We ran MACE-MPA-0 (machine-learned potential) on As1 Ni2 Sb1 [P-6m2] (pressurized to 2 GPa) and found that its average volume per atom is 15.9 Å^3/atom.
We ran DFT-PBEsol on HfMoTi2O8 [Pmmm] and found that its average volume per atom is 11.1 Å^3/atom.
When ScRh3Co3P4 [P-6m2] is calculated with DFT-PBE, the average volume per atom is 12.8 Å^3/atom.
We ran DFT-PBEsol on C2 Si1 W1 [P3m1] and found that its average volume per atom is 11.5 Å^3/atom.
We ran DFT-PBE on Ti4CoAl7 [Imm2] (-3% biaxial strain in the (001) plane) and found that its average volume per atom is 14.7 Å^3/atom.
When HfZr3N4 [Cmmm] (+0.8% biaxial strain in the (010) plane) is calculated with DFT-PBEsol, the average volume per atom is 11.8 Å^3/atom.
In the lab, unstrained MgSiO3 (Pbca) shows a volume of 10.43 Å³/atom (diffraction). When HT-clinoenstatite MgSiO3 (ε_biax = -1.5% in the (001) plane) is calculated with PW91, the average volume per atom is 10.9 Å^3/atom.
As measured, unstrained Pt (Fm-3m) has a volume of 15.09 Å³/atom (diffraction). We ran EAM (force field) on hexagonal close-packed Pt (ε_biax = +1.5% in the (0001) plane) and found that its average volume per atom is 15.2 Å^3/atom.
When N4 Nb2 Ta1 V1 [P3m1] (P3m1 configuration, 9% heteroatomic pairs) is calculated with DFT-PBEsol, the average volume per atom is 10.1 Å^3/atom.
We ran GFN1-xTB (tight binding) on S3 Se1 Ti2 [P3m1] (remark: doubtful: it relaxed to a cell whose proportions differ from the given one's by over 8%) and found that its average volume per atom is 17.5 Å^3/atom.
When Al2 Ba1 O6 Sn1 [P4/mmm] is calculated with DFT-PBEsol, the average volume per atom is 10.7 Å^3/atom.
We ran DFT-PBE on As6 Ga1 In6 P1 [Imm2] and found that its average volume per atom is 28.3 Å^3/atom.
Measurements on unstrained Na3 O4 Sb1 (P2/c) find a volume of 12.21 Å³/atom (diffraction). When Na3 O4 Sb1 [P-43n] (ε_biax = -1% in the (111) plane) is calculated with DFT-PBEsol, the average volume per atom is 15.0 Å^3/atom.
When ZrTi4N5 [I4/m] is calculated with MACE-MPA-0 (machine-learned potential), the average volume per atom is 10.2 Å^3/atom.
When Ge4 Ni2 Pd1 Pt1 [Pm] is calculated with SevenNet-l3i5 (machine-learned potential), the average volume per atom is 15.1 Å^3/atom.
When unstrained La (Fm-3m) is measured, the volume is 37.03 Å³/atom (diffraction). We ran PET-OMat-S (machine-learned potential) on hcp La [P63/mmc] (+3% biaxial strain in the (0001) plane) and found that its average volume per atom is 39.0 Å^3/atom.